Calculated properties

hybrid DFT (HSE06) predicts that Co$_3$N (tricobalt nitride) (P6$_3$22) (biaxial ε$_∥$ = -0.75%, (11$\bar{2}$0) plane) has a largest on-site spin moment of 1.422 μ_B.
rVV10 gives ZrVI$_6$ (P$\bar{3}$1m) (external pressure of 8 GPa) (remark: not the ground state) a largest on-site spin moment of 2.160 μ_B.
DFT-PBEsol gives Cs$_2$MoF$_5$ (P4/mmm) (biaxial ε$_∥$ = -0.75%, (001) plane) (remark: not the ground state) a largest on-site spin moment of 1.861 μ_B, an E(ε) − E(0) of 0.290 meV atom⁻¹ and a mean in-plane stress σ$_∥$ (positive = tensile) of -0.279 GPa.
PBEsol+SOC gives NiPtBr$_6$ (R$\bar{3}$) (remark: not the ground state) a largest on-site spin moment of 1.192 μ_B and a largest absolute orbital contribution to an atom's magnetic moment of 0.114 μ_B.
r2SCAN+rVV10 gives CaMgVI$_6$ (P312) a largest on-site spin moment of 2.654 μ_B.
hybrid DFT (HSE06) gives NiZrF$_6$ (Fm$\bar{3}$m) a largest on-site spin moment of 1.823 μ_B.
mTASK gives Mg3Mn2HgS6 (P3m1) (remark: not the ground state) a largest on-site spin moment of 4.611 μ_B.
DFT (r2SCAN) predicts that Ba$_2$ScFeO$_6$ (Fm$\bar{3}$m) (remark: not the ground state) has a largest on-site spin moment of 2.443 μ_B.
MN15-L gives Rb$_2$MnCl$_4$Br$_2$ (I4/mmm) (in the K$_2$MnCl$_4$Br$_2$ lattice) a largest on-site spin moment of 3.763 μ_B.
MVS gives NaMoAl$_2$F$_6$ (Fm$\bar{3}$m) a largest on-site spin moment of 2.582 μ_B.
SOGGA predicts that CdCoS2 (P-4m2, No. 115) (remark: not the ground state) has a largest on-site spin moment of 2.341 μ_B.
rVV10 gives alpha-AuO$_2$F$_6$ (external pressure of 1 GPa) a largest on-site spin moment of 0.322 μ_B.
HSE06+D3(BJ) gives WVS2Se2 (P3m1, No. 156) a largest on-site spin moment of 1.065 μ_B.
DFT (r2SCAN) predicts that Cu2InSbO6 (R3) has a largest on-site spin moment of 0.729 μ_B.
r2SCAN+rVV10 predicts that MnSc$_2$S$_2$Se$_2$ (P1) has a largest on-site spin moment of 4.308 μ_B.
hybrid DFT (HSE06) predicts that Ba2IrPtO6 (Fm-3m) (remark: not the ground state) has a largest on-site spin moment of 1.361 μ_B.
DFT (r2SCAN) gives Na$_2$AuCoO$_4$ (Pm) a largest on-site spin moment of 1.623 μ_B.
PBEsol+SOC predicts that VBrCl (P3m1) (remark: not the ground state) has a largest on-site spin moment of 2.638 μ_B and a largest absolute orbital contribution to an atom's magnetic moment of 0.021 μ_B.
r2SCANh gives Mn$_2$RuC$_6$N$_6$ (P$\bar{3}$1m) (remark: not the ground state) a largest on-site spin moment of 4.547 μ_B.
DFT (r2SCAN) gives RbOsF$_6$ (R$\bar{3}$m) a largest on-site spin moment of 1.674 μ_B.
DFT (r2SCAN) gives ScSbCr$_2$O$_6$ (R3) (remark: not the ground state; doubtful: two programs disagree under PBEsol) a largest on-site spin moment of 2.572 μ_B.
HISS predicts that MnPtF$_6$ (R$\bar{3}$) (under uniaxial strain of +3% in the [11$\bar{2}$0] direction, other dimensions fixed) has a largest on-site spin moment of 4.463 μ_B.
DFT (LDA) gives MoZnInF$_6$ (P312) a largest on-site spin moment of 2.408 μ_B.
DFT (r2SCAN) predicts that Fr$_2$MnI$_2$Cl$_4$ (I4/mmm) has a largest on-site spin moment of 3.222 μ_B.
DFT (LDA) predicts that defect chalcopyrite manganese gallium selenide (-3.6% (001) biaxial strain, out-of-plane dimension fixed) has a largest on-site spin moment of 3.886 μ_B, an E(ε) − E(0) of 19.08 meV atom⁻¹ and a mean in-plane stress σ$_∥$ (positive = tensile) of -3.926 GPa. Experiment gives unstrained MnGa2Se4 (I-4) an ordered moment of 4.8 μB (for Mn, neutron powder diffraction at 4.2 and 3 K).
MVS gives Ca5VO6 (C2/m) (remark: not the ground state) a largest on-site spin moment of 2.597 μ_B.
HSE06+D3(BJ) gives MoVSe$_4$ (P$\bar{6}$m2) a largest on-site spin moment of 1.164 μ_B.
TASK gives SrFe$_2$S$_4$ (I4/m) (in the BaFe$_2$S$_4$ lattice) a largest on-site spin moment of 3.594 μ_B.
r2SCANh gives Ag$_2$AuCoO$_4$ (Pm) (in the Na$_2$AuCoO$_4$ lattice) a largest on-site spin moment of 1.706 μ_B.
DFT-PBEsol gives CoPt$_3$O$_6$ (Cmmm) (external pressure of 2 GPa) (remark: not the ground state) a largest on-site spin moment of 2.534 μ_B.
MS2 gives LiRuF$_6$ (P312) (+2.4% (0001) biaxial strain, out-of-plane dimension fixed) a largest on-site spin moment of 2.125 μ_B.
DFT-PBEsol gives GdOF (R-3m) a largest on-site spin moment of 6.794 μ_B.